Computed values

| compound | symmetry | functional | bulk modulus K [GPa] | expt. |
|---|---|---|---|---|
| zinc-blende SiGe | F-43m | GGA-PBE | 74 | - |
| NaLaPb2O6 | P4/mmm | GGA-PBEsol | 119 | - |
| Ge2SSe | R-3m, No. 166 | PET-OMat-S (machine-learned potential) | 58 | - |
| Y4PO4Cl | C2/m, No. 12 | SevenNet-l3i5 (machine-learned potential) | 79 | - |
| LaYAl2O6 | P-3m1 | GGA-PBE | 156 | - |
| Ti6BC3 | Amm2, No. 38 | PET-OMat-S (machine-learned potential) | 189 | - |
| Ag3SBr | R3, No. 146 | PET-MAD-S 1.6 (machine-learned potential) | 38 | - |
| Mg2AsCl | R3m, No. 160 | PBE+D3(BJ) | 30 | - |
| SnMg4GeSi2N8 | P1, No. 1 | PET-OMAD-S (machine-learned potential) | 153 | - |
| ZnGeSe2 | R-3m, No. 166 | LDA | 77 | - |
| Al2GaIn3Sb6 | P3m1, No. 156 | PET-OMAD-S (machine-learned potential) | 45 | - |
| hexagonal BN | - | LDA | 157 | bulk modulus = 27.4 GPa (hexagonal layered, AA' stacking, 300 K, high-pressure powder XRD in diamond anvil cell) |